Computed values

[r2SCAN] Cr4ZnGeC2 [P-6m2]: volume = 12.0 Å³ per atom
[r2SCAN] Th2CoC [Cmcm]: volume = 19.8 Å³ per atom
[r2SCAN] ZrNbMn2 [I4/mmm, no. 139]: volume = 17.4 Å³ per atom
[r2SCAN] La2Ag2As3 [C2/m, no. 12]: volume = 24.4 Å³ per atom
[r²SCAN+rVV10] Tl2Ca3I8 [C2/m]: volume = 43.8 Å³ per atom
[r2SCAN] LaGaSn [Cc, no. 9]: volume = 26.9 Å³ per atom
[r2SCAN] Fe4CoAl [P4/mmm]: volume = 11.9 Å³ per atom
[r2SCAN] Ba2Zn3In [Fmmm, no. 69]: volume = 30.4 Å³ per atom
[r²SCAN+rVV10] K3BiCl6 [P21/c, no. 14]: volume = 30.7 Å³ per atom
[r2SCAN] Nb2Mn3Pt4 [C2/m, no. 12]: volume = 15.3 Å³ per atom
[r²SCAN+rVV10] LaAgI4 [C2/m, no. 12]: volume = 39.6 Å³ per atom
[r2SCAN] CoGeTe [Pbca, no. 61]: volume = 17.8 Å³ per atom
[r²SCAN+rVV10] RbPbAs [P63mc, no. 186]: volume = 34.6 Å³ per atom
[r2SCAN] Cu5Au4 [P-1, no. 2]: volume = 14.3 Å³ per atom
[r2SCAN] Y2Cu7Zn3 [P2/m]: volume = 15.1 Å³ per atom
[r²SCAN+rVV10] C9H18B10 [P-1]: volume = 8.9 Å³ per atom
[r2SCAN] Mn2Pd3CuIn2 [R3m]: volume = 15.9 Å³ per atom
[r2SCAN] NaVTeO5 [P21/c]: volume = 13.8 Å³ per atom [experimental value: volume = 13.89 Å³/atom (293 K, diffraction)]
[r2SCAN] NbVPt2 [P4/mmm, no. 123]: volume = 15.1 Å³ per atom
[r2SCAN] Pd4In3Ga [P4/mmm]: volume = 16.7 Å³ per atom
[r²SCAN+rVV10] LiBaYCl6 [P-31c, no. 163]: volume = 28.6 Å³ per atom
[r2SCAN] Rb2CuAuF6 [I4/mmm]: volume = 16.1 Å³ per atom
[r2SCAN] Mg3RhSn3 [P63/mmc, no. 194]: volume = 21.4 Å³ per atom
[r²SCAN+U] FrNiNbO2F4 [C2]: volume = 16.2 Å³ per atom